First-principles data

Calculations on Ag6TeSe6 (No. 166) with r2SCAN yield a formation energy per atom of 0.0 eV per atom.
Calculations on Mo3In (No. 123) with HSE06 (remark: doubtful: it includes the strain energy of another functional's geometry) yield a formation energy per atom of 0.3 eV per atom.
Calculations on Ta2O5 (No. 12) (-2% biaxial strain in the (100) plane) with r2SCAN yield an elastic strain energy of 6.590 meV/atom and a mean biaxial stress (tension positive) of -3.054 GPa.
Calculations on Ti3GaC2 (P63/mmc) with r2SCAN yield a 300 K lattice-scattering resistivity in the basal plane of 13.51 μΩ-cm, a phonon-limited resistivity along the c axis at 300 K of 73.79 μΩ-cm, a λ of 0.226 and an electronic MFP λe (T = 300 K) of 10.42 nm.
Calculations on LiHg2BSe4 (No. 82) (-3% biaxial strain in the (001) plane) with r2SCAN yield a strain perpendicular to the (001) plane of 3.581 %.
With AFQMC, we obtain for BeCN2 (I-42d) a cohesive energy of the solid of 5.701 eV per atom.
With SevenNet-0 (machine-learned potential), we obtain for Cr3Si (No. 225) an average volume per atom of 11 Å^3/atom. As measured, Cr3Si (Pm-3n) has a volume of 11.81 Å³/atom (diffraction).
With r2SCAN, we obtain for Rb2Ra2O3 (C2/m) (remark: doubtful) an orientationally averaged effective hole mass (harmonic average) of 1.957 m_0.
With GFN1-xTB (tight binding), we obtain for Ag8Al (No. 139) (+1.5% biaxial strain in the (110) plane) an elastic strain energy of 0.879 meV/atom and a mean biaxial stress (tension positive) of 0.601 GPa.
With PET-OMAD-S+D3(BJ) (machine-learned potential), we obtain for Hf2TiS5Se (No. 8) (remark: without LO-TO splitting) a highest optical phonon frequency at Γ of 341 1/cm.
Calculations on Ge-II with HISS yield a theoretical energy gap of 0.0 eV.
Calculations on HfZr2 (P6/mmm) (-1.5% biaxial strain in the (0001) plane, other dimensions held) with rev-vdW-DF2 yield a lowest zone-centre optic mode frequency (negative when imaginary) of 84.06 1/cm.
Calculations on BeS (No. 136) with LDA yield a theoretical minimum direct band gap of 3.659 eV.
Calculations on CsLiNiF6 (No. 149) (on the lattice of CsLiPdF6) with HSE06 yield a theoretical energy gap of 4.7 eV.
Calculations on NaYAs2O7 (No. 5) (+2% uniaxial strain along [100]) with r2SCAN yield an avg. transverse strain εT of -0.525 %.
Calculations on BeCd3Se4 (No. 121) with r2SCAN yield a theoretical energy gap of 1.6 eV.